Task: estimate the DFT-PBE result for cubic sodium chromium sulfide NaCrS2 (Fd-3m).
Answer: magnetic moment 0.8 Bohr magnetons per atom

Task: estimate the DFT-PBE result for scheelite-type ZrGeO4.
Answer: calculated electronic band gap 3.8 eV

Q: What does DFT-PBE give for tetragonal lanthanum rhodium boride LaRh4B4 (P4_2/n)?
A: The E_f is -0.6 eV per atom.

Q: What does DFT (LDA) give for rhombohedral Li2Pd2Sn intermetallic (R3m) (compare: mixture)?
A: The V0 (LDA) is 14.52 Å3/atom and the E_f (LDA) is -0.608 eV per atom.

Task: estimate the DFT (r2SCAN) result for Ba2Co2O5 (I4/mmm).
Answer: maximum atomic magnetic moment μ_max 2.38 μ_B, magnetisation μ0M 0.00 T, modulus of the electron spin polarization P(EF) 0.0 % and lowest energy among non-FM spin configurations, referenced to FM -111.2 meV per magnetic atom

Q: What does r²SCAN+rVV10 give for K2NiF4-type Eu2TiO4?
A: The mean atomic volume is 13 Å3/atom.

Q: What does r²SCAN+rVV10 give for monoclinic thallium hafnium chloride Tl2HfCl6 (P2_1/c)?
A: The mean atomic volume is 27 Å3/atom.

Task: estimate the r²SCAN with spin-orbit coupling result for orthorhombic rubidium platinum arsenide Rb2PtAs2 (Cmcm).
Answer: valence-band-edge spin splitting calculated with r²SCAN 0.000 meV, αR (VBM, r2SCAN) 0.00 eV Å, CBM spin splitting (r2SCAN) 0.000 meV, r2SCAN Rashba coefficient αR at the CBM 0.00 eV Å and ΔE_valley (VBM, r2SCAN) 0.000 meV

Q: What does DFT (r2SCAN) give for triclinic Sr2BC2N2(CN) (P-1)?
A: The mean atomic volume is 15 Å3/atom.

Task: estimate the DFT (r2SCAN) result for triclinic Na3CaCoFe3O8 (P1).
Answer: mean atomic volume 14 Å3/atom

Task: estimate the PBEsol+DMFT at 600 K, paramagnetic result for perovskite MnTiO3.
Answer: largest DMFT instantaneous on-site magnetic moment (z component) 4.86 μ_B and maximum persistent local moment μ_loc (one Cartesian component, paramagnetic DMFT) 4.8 μ_B

Task: estimate the DFT (r2SCAN) result for orthorhombic tantalum beryllium phosphide TaBeP (Pnma).
Answer: theoretical density 9.79 g/cm³, energy above the lowest-energy combination of other phases 236 meV per atom, cohesive energy Ec 5.52 eV per atom and electronic DOS g(EF) 0.13 per eV per atom

Task: estimate the DFT (r2SCAN) result for tetragonal LaNiIr3Be4 intermetallic (P4/mmm).
Answer: modulus of elasticity in shear 63 GPa and tensile modulus 168 GPa

Q: What does r²SCANh give for Li2ZnAl2S5 (P21)?
A: The mean atomic volume is 20 Å3/atom.

Task: estimate the r²SCAN+U result for tetragonal SrCrSi4O10 (P4/ncc) (remark: the magnetic order is undecided).
Answer: magnetic moment 0.0 Bohr magnetons per atom

Q: What does HSEsol give for orthorhombic cesium terbium zinc selenide CsTbZnSe3 (Cmcm)?
A: The mean atomic volume is 30 Å3/atom.
Experimentally, it has a volume of 29.93 Å³/atom (153 K, diffraction).

Task: estimate the DFT (r2SCAN) result for orthorhombic Rb2AuIn intermetallic (Cmcm).
Answer: magnetic moment 0.0 Bohr magnetons per atom

Q: What does DFT (r2SCAN) give for orthorhombic hafnium nickel silicide Hf3Ni4Si4 (Immm)?
A: The modulus of elasticity in shear is 122.1 GPa and the tensile modulus is 301 GPa.

Task: estimate the hybrid DFT (HSE06) result for LuAsO3 (P21/m).
Answer: E_f -2.4 eV per atom

Q: What does r²SCAN+U give for MgSb2O6 (P-31m)?
A: The mean atomic volume is 12 Å3/atom.
Experimentally, MgSb2O6 (P42/mnm) has a volume of 10.97 Å³/atom (diffraction).

Q: What does r²SCAN+rVV10 give for Eu2PO3N (C2/m)?
A: The mean atomic volume is 13 Å3/atom.

Q: What does DFT (r2SCAN) give for hexagonal Zr2AsTe (P6_3/mmc)?
A: The E_f is -1.2 eV per atom.

Q: What does DFT-PBE give for tetragonal Gd3Mg intermetallic (I4/mmm)?
A: The magnetic moment is 0.0 Bohr magnetons per atom.

Q: What does hybrid DFT (HSE06) give for tetragonal RbLa(O2)2 (I4/mcm) (ISPIN = 1)?
A: The E_f is -1.7 eV per atom.

Task: estimate the DFT (r2SCAN) result for the (101) surface of YRh2B2C (I4/mmm).
Answer: vacuum work function 3.2 eV

Task: estimate the DFT (r2SCAN) result for tetragonal thorium iron germanide ThFe2Ge2 (I4/mmm).
Answer: theoretical density 9.12 g/cm³, cohesive energy Ec 5.03 eV per atom and electronic DOS g(EF) 0.39 per eV per atom

Task: estimate the DFT (r2SCAN) result for VMnSi4 (Cmmm).
Answer: bulk modulus K 202 GPa

Task: estimate the DFT-PBE result for orthorhombic Ca2Sc3Ge2Si3 (Cmcm).
Answer: E_f -0.7 eV per atom

Q: What does PBEsol+DMFT at 600 K with a fixed double counting, paramagnetic give for cubic manganese cobalt antimonide Mn5Co3Sb4 (P-43m) (double counting: fixed, kelvin: 600)?
A: The DMFT-calculated electronic gap of the paramagnet is 0.0 eV, the maximum persistent local moment μ_loc (one Cartesian component, paramagnetic DMFT) is 3.6 μ_B and the largest DMFT instantaneous on-site magnetic moment (z component) is 3.78 μ_B.

Task: estimate the hybrid DFT (HSE06) result for NaSb (P212121).
Answer: calculated min. direct gap 0.91 eV, calculated band gap in the presence of spin-orbit coupling 0.77 eV, theoretical density 3.91 g/cm³ and energy above the lowest-energy combination of other phases 10 meV per atom
Measurements on NaSb (monoclinic, P21/c) find a band gap of 0.8 eV (approximate) and a density of 4.03 g/cm³ (calculated from crystal structure).

Task: estimate the DFT (r2SCAN) result for orthorhombic cesium sulfide Cs2S2 (Immm).
Answer: theoretical density 3.18 g/cm³, energy above the lowest-energy combination of other phases -53 meV per atom and cohesive energy Ec 2.95 eV per atom
When it is measured, the density is 3.83 g/cm³.

Task: estimate the DFT (r2SCAN) result for rhombohedral MgBe4CN2 (R-3m).
Answer: E_f -0.9 eV per atom